Calculations on tetragonal InGaCu2Se4 [I-4] with DFT-PBEsol yield a mean atomic volume of 23 Å3/atom.
Calculations on 4H-Ge (+2% (0001) biaxial strain) with DFT (LDA) yield a mean atomic volume of 23 Å3/atom. Measurements on unstrained Ge (Fd-3m) find a volume of 22.63 Å³/atom (298 K, diffraction).
Calculations on delafossite CoPdO2 [R-3m] (-3% axial strain in the [1-100] direction) with DFT-PBEsol yield a mean atomic volume of 10 Å3/atom.
Calculations on orthorhombic Ni2CoFe [Pmm2] (-1.2% (100) biaxial strain) with DFT-PBEsol yield a mean atomic volume of 10 Å3/atom.
With DFT-PBE, we obtain for rhombohedral Al2YLaO6 [R32] a mean atomic volume of 11 Å3/atom.
Calculations on orthorhombic FeB4 [Pnnm] with PET-OMAD-S (machine-learned potential) yield a mean atomic volume of 7 Å3/atom. In experiments on it, the volume is 7.28 Å³/atom (diffraction).
Calculations on orthorhombic Cu5Mg3 [C222] (-2% axial strain in the [001] direction) with DFT-PBEsol yield a mean atomic volume of 14 Å3/atom.
Calculations on cristobalite-type BPO4 [I-4] (+1% uniaxial strain along [100]) with DFT-r2SCAN yield a mean atomic volume of 11 Å3/atom. When unstrained BPO4 (I-4) is measured, the volume is 10.38 Å³/atom (diffraction).
With DFT-PBE, we obtain for monoclinic Sn4Pb2S3Se3 [P2/m] (-1.6% (001) biaxial strain) a mean atomic volume of 27 Å3/atom.
Calculations on orthorhombic Al4CuPt [Cmmm] (pressure: 3 GPa) with EAM (force field) yield a mean atomic volume of 17 Å3/atom.
Calculations on tetragonal ZrSrO3 with DFT-PBEsol yield a mean atomic volume of 14 Å3/atom. Experiment gives ZrSrO3 (Pnma) a volume of 13.79 Å³/atom (diffraction).
Calculations on Ni4B3 [C2/c] (-1% biaxial strain in the (100) plane) with vdW-DF-C09 yield a mean atomic volume of 8 Å3/atom. Measurements on unstrained Ni4B3 (C2/c) find a volume of 8.52 Å³/atom (diffraction).
Calculations on rhombohedral HgNa4P2 [R-3m] with DFT-PBEsol yield a mean atomic volume of 26 Å3/atom. In the lab, it shows a volume of 26.32 Å³/atom (diffraction).
With DFT-PBEsol, we obtain for cubic MgSrGe [F-43m] a mean atomic volume of 28 Å3/atom.
With DFT (LDA), we obtain for tetragonal NbTiCN [P4/mmm] a mean atomic volume of 10 Å3/atom.
With PET-OMat-S (machine-learned potential), we obtain for ZrTiSi2 [P21/m] (-1.5% biaxial strain in the (100) plane) a mean atomic volume of 16 Å3/atom.
Calculations on tetragonal HfTiCN [P4/mmm] (-2.4% (100) biaxial strain) with DFT-PBEsol yield a mean atomic volume of 10 Å3/atom.
With PET-OMat-S (machine-learned potential), we obtain for LuBa2Cu3O6 [P4/mmm] a mean atomic volume of 15 Å3/atom. Experimentally, it has a volume of 14.55 Å³/atom (diffraction).
With GFN1-xTB (tight binding), we obtain for rutile TiO2 (+1.5% (001) biaxial strain) a mean atomic volume of 9 Å3/atom. Measurements on unstrained TiO2 (P42/mnm) find a volume of 10.38 Å³/atom (diffraction).
With rigid-ion Morse (force field), we obtain for hexagonal GeSiO4 [P63mc] a mean atomic volume of 19 Å3/atom.
Calculations on rhombohedral RuTiO3 [R3c] (+1% axial strain in the [0001] direction) with DFT-r2SCAN yield a mean atomic volume of 10 Å3/atom.
With SevenNet-l3i5 (machine-learned potential), we obtain for orthorhombic AlZr2HfN4 [Pmm2] a mean atomic volume of 11 Å3/atom.
Calculations on tetragonal NiCs2O2 [I4/mmm] (-0.8% (001) biaxial strain) with SevenNet-l3i5+D3(BJ) (machine-learned potential) yield a mean atomic volume of 26 Å3/atom.
With SevenNet-l3i5 (machine-learned potential), we obtain for cubic ScHo3N4 [Pm-3m] (remark: not the ground state) a mean atomic volume of 14 Å3/atom.